Simulation summary

DSH gives In₂Sb₂S₃Se₃ in No. 160 ((0001) plane strained biaxially by -2%) a computed smallest valence-to-conduction band gap at the same k-point of 1.484 eV. HSE06 predicts that ErPdBi in F-43m has a largest on-site spin moment of 3.022 μB. PBEsol gives CaInLiS₃ in No. 12 a bulk elastic modulus of 63 GPa. PBEsol predicts that In₂AlP₂As in No. 164 has a bulk elastic modulus of 86 GPa. PET-OMat-S (machine-learned potential) predicts that NbWRu₆Si₄ in No. 139 (4 GPa) has a V/N of 13.3 Å³ per atom. PBEsol predicts that La₂Au₂SbP in No. 156 has a formation energy from the elements of -0.96 eV per atom. r2SCAN predicts that SC16 gallium(III) arsenide (ε_[001] = +2%, uniaxial) has a V/N of 21.3 Å³ per atom. Experimentally, unstrained GaAs (F-43m) has a volume of 22.59 Å³/atom (diffraction). r2SCAN predicts that MgBe₄S₂Se₃ in No. 44 (constrained to the CdBe₄S₂Se₃ lattice) has a static εr of 8.0. r2SCAN predicts that BaCaS₂ in No. 166 (remark: without LO-TO splitting) has an ω_max(Γ) of 250 1/cm. PBEsol gives TiSi3C4 in P3m1 an elastic Debye temperature θD of 766.9 K. r2SCAN predicts that LiGaSi₂O₆ in No. 21 (constrained to the LiAlSi₂O₆ lattice) has a computed E_gap of 5.20 eV. PBEsol gives SrPtAs₂O₈ in No. 12 (constrained to the BaPtAs₂O₈ lattice) an orientationally averaged electronic relative permittivity εr,∞ of 4.098 and an isotropically averaged refractive index n(λ → ∞) of 2.024. PET-OMAD-S (machine-learned potential) predicts that Nb3CN2 in Cm has a lowest ω_opt(Γ) (< 0 if imaginary) of 204.2 1/cm. r2SCAN predicts that W₂SO₅ in No. 99 has a reciprocal of the direction-averaged inverse hole effective mass of 1.355 m_e and a largest normal-mode wavenumber at the simulation cell's Brillouin-zone center of 1059 1/cm. MACE-MPA-0 (machine-learned potential) gives MnIrPtAl in F-43m a lowest ω_opt(Γ) (< 0 if imaginary) of 120.0 1/cm. HSE06 gives SnTiGe₂Te₂ in No. 99 (ε_[001] = +1.2%, uniaxial) a computed E_gap of 0.00 eV. OFR2 gives Sr2Au in Pnnm (+2.4% biaxial strain in the (010) plane) a V/N of 41.2 Å³ per atom. PET-OMat-S (machine-learned potential) gives Nb₅Mo in No. 65 (remark: without LO-TO splitting) an ω_max(Γ) of 235 1/cm. r2SCAN predicts that molybdenum dinitride (MoN₂) in No. 227 (remark: without LO-TO splitting) has an ω_max(Γ) of 1180 1/cm. PBEsol predicts that LaPtSi in No. 43 has a N(E) within ~0.4 eV of EF of 0.682 states/eV per atom and a largest normal-mode wavenumber at the simulation cell's Brillouin-zone center of 340.3 1/cm. HSE06 gives Co₂AgAl in No. 156 (uniaxial strain ∥ [1-100]: +2%, transverse dimensions constant) a computed E_gap of 0.00 eV. RPA@r²SCAN gives CsHSe in R3m (remark: doubtful: it includes the strain energy of another functional's geometry) a formation energy from the elements of -0.86 eV per atom. Measurements on CsHSe (Pm-3m) find a formation enthalpy of -36.7 kcal/mol (298 K). HSE03 gives Ba₃Sr in No. 139 a V/N of 65.3 Å³ per atom. HSE06 gives Sr2MnO3 in Immm (-1% uniaxial strain along [010]) (remark: doubtful: the k-mesh, or the interpolation on it, may be too coarse) a net magnetization of 0.61 μ_B/atom.